Simulation summary

We ran MACE-MPA-0 (machine-learned potential) on Ti₂TaOs in No. 123 (remark: without LO-TO splitting) and found that its highest phonon wavenumber at q = 0 (without LO–TO splitting) is 308 cm^-1.

We ran DFT-LDA on MnGe3Te4 in R-3m and found that its net magnetic moment μ is 0.02 μB/atom.

When Tl₂MnSnTe₄ in No. 121 is calculated with r2SCAN meta-GGA, the Voigt–Reuss–Hill shear modulus is 12.50 GPa, the Young's modulus E in the Hill approximation is 31.80 GPa, the highest spin moment of any atom is 4.517 μB, the ν (Hill average) is 0.272, the longitudinal acoustic velocity (polycrystalline average) is 2.421 km/s and the shear sound speed (polycrystalline) is 1.355 km/s.

We ran HSE06+D3(BJ) on 2H-NbSe₂ (uniaxial ε_[11̄00] = +4.5%, ε⊥ = 0) and found that its calculated Eg is 0.00 eV. Measurements on unstrained NbSe2 (P63/mmc) find a band gap of 0 eV (a metal, no gap).

We ran GGA-PBEsol on Fe₂ZnSn₄ in No. 166 (remark: not the ground state) and found that its net magnetic moment μ is 0.31 μB/atom.

We ran r2SCAN meta-GGA on MoW3NiSi7 in Pmm2 and found that its average volume per atom is 15.4 Å³/atom.

When Hf₂LuCo₉ in No. 166 is calculated with r2SCAN meta-GGA (remark: doubtful: the cells may be in different spin or electronic states, so their differences needn't come from the stated change), the density of electronic states g(E) within roughly 0.4 eV on either side of the Fermi level is 1.012 states/eV per atom.

We ran HSE06 hybrid DFT on Ca2FeMoO6 in P4/mmm (on the lattice of Sr2FeMoO6) (remark: doubtful) and found that its net magnetic moment μ is 0.40 μB/atom. Experimentally, unstrained Ca2FeMoO6 (monoclinic double perovskite, P21/c) has a saturation moment per atom of 0.37 μB (ceramic, SQUID magnetometry).

We ran Stillinger-Weber (force field) on CdHgZn₂S₄ in No. 40 and found that its bulk elastic modulus is 75 GPa.

We ran GGA-PBEsol on Co₂MnGa in No. 123 (initial space group P4/mmm, form 1) and found that its average volume per atom is 11.3 Å³/atom.

We ran r2SCAN meta-GGA on In₆WO₁₂ in No. 148 (uniaxially strained by +1.2% along [0001]) and found that its calculated Eg is 2.61 eV.

When C₄O₆ in No. 14 is calculated with rVV10, the calculated Eg is 3.33 eV.

When SrMg₂Cd₂ in No. 139 is calculated with HSE06 hybrid DFT, the calculated Eg is 0.00 eV.

We ran GGA-PBEsol on Cd₂WNbN₄ in No. 187 (under 5 GPa pressure) and found that its optical reflectivity at a wavelength of 589 nm is 34.41 %, its RI at 589 nm is 3.418, its imaginary part of the refractive index at 589 nm is 1.151, its RI at 193 nm is 2.460 and its imaginary part of the refractive index at 193 nm is 2.487.

When CaCuCl₄ in No. 140 is calculated with r2SCAN meta-GGA, the highest spin moment of any atom is 0.553 μB.

When NbWMoS6 in Cm is calculated with rVV10 (remark: without LO-TO splitting), the highest phonon wavenumber at q = 0 (without LO–TO splitting) is 393 cm^-1.

When In2SnTe in I-42d is calculated with HSE06 hybrid DFT, the calculated minimum vertical band gap is 0.250 eV.

When Fe14AlSn in Cmmm is calculated with HSE12, the net magnetic moment μ is 2.43 μB/atom.

We ran HSE06+BSE on CH₃F₂NOS in No. 2 (+1% (100) biaxial strain) and found that its binding energy of the first direct exciton is 3.089 eV, its photon energy of the first optically allowed exciton resonance is 5.289 eV and its refractive index at λ = 589 nm from the Bethe–Salpeter equation is 1.574.

When AuZnAs in No. 215 is calculated with r2SCAN+D4 (remark: doubtful), the density of electronic states g(E) within roughly 0.4 eV on either side of the Fermi level is 0.415 states/eV per atom.

We ran r2SCAN meta-GGA on K2SnCl4I2 in I4/mmm (on the lattice of Rb2SnCl4I2) and found that its mean nearest-neighbor separation is 2.845 angstrom and its ⟨dNN⟩ (K site, 12-fold coordination) is 3.816 angstrom.

We ran r2SCAN meta-GGA on Y₃TiAl₂O₉ in No. 164 and found that its density of electronic states g(E) within roughly 0.4 eV on either side of the Fermi level is 0.258 states/eV per atom, its spin polarisation in the vicinity of the Fermi level is 62.27 % and its highest spin moment of any atom is 0.512 μB.

When Ca₂Pt₆Si in No. 12 is calculated with PET-OMat-S (machine-learned potential), the average volume per atom is 18.0 Å³/atom.

We ran rev-vdW-DF2 on SrCd₂Au₂Al₂ in No. 166 and found that its formation energy per atom is -0.41 eV per atom.

When Sn₂Ta₂SSe₇ in No. 156 (+1.6% biaxial strain parallel to (0001), zero out-of-plane strain) is calculated with r2SCAN+D3(BJ), the mean nearest-neighbor separation is 2.641 angstrom, the smallest first-neighbour distance of selenium is 2.636 angstrom and the longest Se bond length in the first coordination shell is 2.682 angstrom.

We ran SevenNet-l3i5 (machine-learned potential) on UPtGa₅ in No. 123 and found that its average volume per atom is 18.7 Å³/atom.

When chalcopyrite AgGaSe₂ in No. 122 is calculated with PBEsol+D3(BJ), the calculated minimum vertical band gap is 0.280 eV. Experimentally, it has a band gap of 1.83 eV (chalcopyrite, 300 K).

We ran HSE06 hybrid DFT on Fe₇Ni₃ in No. 12 (uniaxially strained by -1% along [001]) and found that its net magnetic moment μ is 2.25 μB/atom. When unstrained Fe0.7Ni0.3 (alloy, fcc, Fm-3m) is measured, the saturation moment per atom is 1.16 μB (powder, 5 K, 5 μm single-crystal particles, magnetization curve extrapolation).

We ran GGA-PBEsol on RuCo2IrRh2Al6 in Fmm2 and found that its longitudinal acoustic velocity (polycrystalline average) is 6.697 km/s, its shear sound speed (polycrystalline) is 3.870 km/s and its Debye characteristic temperature from elastic data is 550.1 K.

We ran DFT-LDA on L12 FePt₃ (-1.6% (001) biaxial strain) (remark: not the ground state) and found that its density of electronic states g(E) within roughly 0.2 eV on either side of the Fermi level is 1.278 states/eV per atom, its mean Fermi speed is 3.019 10⁵ m/s, its spin polarisation in the vicinity of the Fermi level is -41.17 %, its highest spin moment of any atom is 2.956 μB, its magnetocrystalline anisotropy per atom (positive favours an easy axis over an easy plane) is 0.170 meV atom⁻¹ and its MAE density (easy axis if positive) is 1.979 MJ/m³. Experiment gives FePt3 (chemically disordered, Fm-3m) a magnetic anisotropy constant of 0.006 MJ/m³ (film, uniaxial Ku, disordered by ion irradiation). Experiment gives unstrained FePt3 (Cu3Au type, Pm-3m) an ordered moment of 3.3 μB (for Fe, 0 K, saturation moment).

When VBr3 in C2/m (spins ferromagnetic) is calculated with SOGGA11, the net magnetic moment μ is 0.50 μB/atom.

When WRu3 in Imm2 is calculated with PET-OMat-S (machine-learned potential) (remark: without LO-TO splitting), the highest phonon wavenumber at q = 0 (without LO–TO splitting) is 213 cm^-1.